DFT results

[PET-OMat-S (machine-learned potential)] rhombohedral Cs4SnGeCl12 (R-3m, No. 166): volume = 33.8 Å^3/atom
[DFT (PBEsol)] rhombohedral WMoC2 (R-3m, No. 166): volume = 10.2 Å^3/atom
[EAM (force field)] rhombohedral NiFe (R-3m, No. 166), +0.8% biaxial strain in the (0001) plane: volume = 10.7 Å^3/atom; vs measured: unstrained NiFe (P4/mmm): volume = 11.49 Å³/atom (diffraction)
[DFT (PBEsol)] monoclinic Cs4TlF5 (C2/m, No. 12): volume = 24.3 Å^3/atom
[PET-OMat-S (machine-learned potential)] cubic Cs2NaAlCl6 (Fm-3m, No. 225): volume = 28.5 Å^3/atom
[DFT (r2SCAN)] cubic Cd3Sb2 (Pn-3m, No. 224): volume = 30.9 Å^3/atom
[DFT-LDA] orthorhombic carbon (Cmcm, No. 63): volume = 6.0 Å^3/atom; vs measured: C (Fd-3m): volume = 5.67 Å³/atom (303 K, diffraction)
[MACE-MPA-0 (machine-learned potential)] Heusler Ni2MnIn: volume = 14.0 Å^3/atom; vs measured: volume = 13.96 Å³/atom (diffraction)